Simulation summary

ordered Sn0.2Si0.8C in P3m1, #156 by PET-OMat-S (machine-learned potential) → atomic volume 11.6 Å^3/atom
Ni3AgCuIn in P3m1, #156 by MACE-MPA-0 (machine-learned potential) → atomic volume 13.8 Å^3/atom
Y2AuAlTe5 in P3m1, #156, +1.6% biaxial strain in the (10-10) plane by rev-vdW-DF2 → atomic volume 30.3 Å^3/atom
ordered GaSb0.25As0.5P0.25 in P-42m, #111 by GFN1-xTB (tight binding) → atomic volume 24.8 Å^3/atom
ordered Sc0.25Ga0.5Al0.25N in Cm, #8 by MACE-MPA-0 (machine-learned potential) → atomic volume 10.0 Å^3/atom
Pb3SSe2 in Immm, #71, +2.4% biaxial strain in the (001) plane by PBE → atomic volume 30.0 Å^3/atom
AsSbSeTe2 in R3m, #160 by PBE+D3(BJ) → atomic volume 27.5 Å^3/atom
Pb2Ga2Te5 in P-3m1, #164, -1% biaxial strain in the (11-20) plane by rev-vdW-DF2 → atomic volume 29.8 Å^3/atom
ordered Zr0.25Ti0.75N in C2/m, #12 by WC → atomic volume 10.1 Å^3/atom
Lu2YSc3O9 in P3m1 by r2SCAN → atomic volume 12.1 Å^3/atom
MnFePd6 in P4/mmm by MACE-MPA-0 (machine-learned potential) → atomic volume 15.1 Å^3/atom
orthorhombic SnSe in Pnma, #62, +1.2% biaxial strain in the (100) plane by LDA → atomic volume 26.1 Å^3/atom [observed: unstrained SnSe (Fm-3m): volume = 27.27 Å³/atom (diffraction)]
Cd3In in Immm, #71 by PBEsol+D3(BJ) → atomic volume 21.1 Å^3/atom
Ga4P3As in Cm by PBEsol → atomic volume 20.7 Å^3/atom
InPO4 in P3121 by PBEsol → atomic volume 14.0 Å^3/atom [observed: InPO4 (Cmcm): volume = 11.75 Å³/atom (diffraction)]
MnFePtCo in Pmmm by PBEsol → atomic volume 12.0 Å^3/atom
ordered Ba0.5Sr0.5ZnOS in Amm2, #38, -0.75% biaxial strain in the (001) plane by PET-OMat-S+D3(BJ) (machine-learned potential) → atomic volume 18.3 Å^3/atom
ordered MgSn0.5Si0.5O3 in Cc, #9 by MACE-MPA-0 (machine-learned potential) → atomic volume 12.0 Å^3/atom
In5AlPSb5 in Cm, #8, +1% uniaxial strain along [100] by LDA → atomic volume 31.3 Å^3/atom
CoNi2Si6 in P-3m1, #164 by SevenNet-0 (machine-learned potential) → atomic volume 13.2 Å^3/atom
Pb7Sn in P3m1 by PBEsol → atomic volume 40.4 Å^3/atom
Y in Fm-3m, at 6 GPa by SCAN → atomic volume 28.9 Å^3/atom [observed: Y (P63/mmc) at ambient pressure: volume = 33.01 Å³/atom (diffraction)]
ordered Si0.5Ge0.5 in Pmm2, #25 by r2SCAN → atomic volume 21.5 Å^3/atom
SbNbF8 in Cmmm, #65 by optB88-vdW → atomic volume 14.4 Å^3/atom